Al2ZnO4 spinel by DD-r2SCANH with spin-orbit coupling => calculated bandgap 7.8 eV
MoO3-II (P21/m) by HSE06 => calculated bandgap 3.3 eV [observed: MoO3 (orthorhombic layered, Pnma): band gap 3.0 eV]
NaSiP3 (P-421m) by HSE06 => calculated bandgap 1.6 eV
2H-NiBaO3 by HSE06 => calculated bandgap 3.3 eV